First-principles data

compound & symmetry & case & theory & result & measured \\
\hline
Ge1 Si1 & No. 58 & As incorporated on the Ge sublattice (As$_\text{Ge}$), 1 of 16 replaced & HSE & calculated maximum gap around the Fermi energy 0.991 eV; calculated energy gap between occupied and unoccupied states 0.000 eV & Si0.5Ge0.5 (alloy, amorphous): optical gap 1.45 eV (film, hydrogenated a-Si,Ge:H, about 50 at.% Ge, glow discharge, Tauc plot) \\
stannite Cu$_2$ZnGeSe$_4$ & - & Hg incorporated on the Zn sublattice (Hg$_\text{Zn}$), 1 of 4 replaced & HSE & calculated maximum gap around the Fermi energy 0.804 eV; calculated energy gap between occupied and unoccupied states 0.804 eV & undoped Cu2ZnGeSe4 (phase not stated): band gap 1.63 eV (direct) \\
W2SnS4Se2 & - & sheet & r²SCAN & calculated maximum gap around the Fermi energy 0.574 eV; calculated energy gap between occupied and unoccupied states 0.574 eV & - \\
Al3 As5 In3 P1 & No. 146 & - & HSE & calculated maximum gap around the Fermi energy 1.608 eV; calculated energy gap between occupied and unoccupied states 1.608 eV & - \\
B3 BeSe & - & Bi incorporated on the Se sublattice (Bi$_\text{Se}$), 1 of 27 replaced & mBJ & calculated maximum gap around the Fermi energy 2.196 eV; calculated energy gap between occupied and unoccupied states 0.000 eV & undoped BeSe (F-43m): band gap 4.2 eV \\
Mg12 P1 Se11 & No. 160 & - & HSE & calculated maximum gap around the Fermi energy 2.534 eV; calculated energy gap between occupied and unoccupied states 0.000 eV; highest spin magnetic moment among all atomic sites 0.324 Bohr magnetons & - \\
MgBeZn2O4 & I-42m & neutral Zn vacancy, 40-atom cell & DD-r²SCANH & calculated maximum gap around the Fermi energy 2.862 eV; calculated energy gap between occupied and unoccupied states 0.000 eV; net spin magnetization integrated over the cell 2 Bohr magnetons; highest spin magnetic moment among all atomic sites 0.381 Bohr magnetons & - \\
Fr2 Ge1 P2 & No. 72 & neutral native Ge interstitial (Ge$_\text{i}$), 30-atom host supercell & GGA-PBEsol & calculated maximum gap around the Fermi energy 0.605 eV; calculated energy gap between occupied and unoccupied states 0.605 eV & - \\
Mg6 O8 Ti1 & No. 225 & - & HSE & calculated maximum gap around the Fermi energy 5.546 eV; calculated energy gap between occupied and unoccupied states 5.546 eV & - \\
Cd1 Hg2 Se1 Te2 & No. 119 & neutral Te monovacancy (V$_\text{Te}$), 30-atom host supercell & HSE & calculated maximum gap around the Fermi energy 1.012 eV; calculated energy gap between occupied and unoccupied states 1.012 eV & - \\
P4N6O & Pnnm & Sb substituting for P (next to 4 N), 1 in 16 & DD-r²SCANH & calculated maximum gap around the Fermi energy 5.731 eV; calculated energy gap between occupied and unoccupied states 5.731 eV & - \\
Cr2TiO4 & C2/c & V substituting for Ti, 1 in 4 & PBE0 & calculated maximum gap around the Fermi energy 3.413 eV; calculated energy gap between occupied and unoccupied states 3.413 eV; net spin magnetization integrated over the cell 1 Bohr magnetons; highest spin magnetic moment among all atomic sites 3.166 Bohr magnetons & - \\
ilmenite ZnSnO$_3$ & - & Sc incorporated on the Sn sublattice (Sc$_\text{Sn}$), 12.5% Sc-doped & r²SCANh & calculated maximum gap around the Fermi energy 2.920 eV; calculated energy gap between occupied and unoccupied states 0.000 eV; net spin magnetization integrated over the cell 1 Bohr magnetons; highest spin magnetic moment among all atomic sites 0.143 Bohr magnetons & undoped ZnSnO3 (R-3): band gap 3.7 eV (powder, optical absorption) \\
C4 N4 Pt1 Zn1 & No. 132 & - & HSE & calculated maximum gap around the Fermi energy 5.507 eV; calculated energy gap between occupied and unoccupied states 5.507 eV & - \\
Al1 La1 Te2 & No. 6 & Bi incorporated on the Te sublattice (Bi$_\text{Te}$) (next to 1 Al), 1 of 12 replaced & HSE & calculated maximum gap around the Fermi energy 0.485 eV; calculated energy gap between occupied and unoccupied states 0.000 eV & - \\
Ag2HgSnS3Se & Cm & O substituting for S (site 1 of 2), 1 in 12 & HSE & calculated maximum gap around the Fermi energy 0.702 eV; calculated energy gap between occupied and unoccupied states 0.702 eV & - \\